| formula | space group | system | method | mean atomic volume [Å³/atom] | measured |
|---|---|---|---|---|---|
| Co<sub>5</sub>Y<sub>2</sub>Sb<sub>2</sub> | P4/mmm, no. 123 | - | DFT (LDA) | 16.1 | - |
| RuZr<sub>2</sub>Hf<sub>3</sub>N<sub>6</sub> | P3m1, no. 156 | - | DFT-r2SCAN | 11.9 | - |
| Ga<sub>5</sub>IrZr | P4/mmm, no. 123 | - | DFT-r2SCAN | 17.0 | - |
| TiZr2Rh4Zn | R-3m | - | PET-MAD-S 1.6 (machine-learned potential) | 16.0 | - |
| Cd4GeSiO8 | P2/m | - | SevenNet-l3i5+D3(BJ) (machine-learned potential) | 11.4 | - |
| CoTi<sub>3</sub>Hf<sub>3</sub>SeS | P-6, no. 174 | - | r2SCAN+SOC | 16.3 | - |
| HfPt2Se6 | C2/m | - | DFT (LDA) | 22.0 | - |
| C<sub>6</sub>H<sub>10</sub>S<sub>6</sub> | C2, no. 5 | pressurized to 6 GPa | r2SCAN+D3(BJ) | 10.3 | - |
| ReO3-type WO<sub>3</sub> | - | pressurized to 20 GPa | MS-B86bl | 13.0 | WO3 (P21/c) at ambient pressure: volume = 13.24 Å³/atom (diffraction) |
| ordered Cs<sub>0.5</sub>Na<sub>0.5</sub>Br | P4/nmm, no. 129 | - | PET-OMAD-S (machine-learned potential) | 37.5 | - |
| Fe<sub>2</sub>Si | P-3m1, no. 164 | - | SevenNet-l3i5 (machine-learned potential) | 10.8 | - |
| C10H4F2O2Se | Pnma | - | r2SCAN+D3(BJ) | 11.4 | - |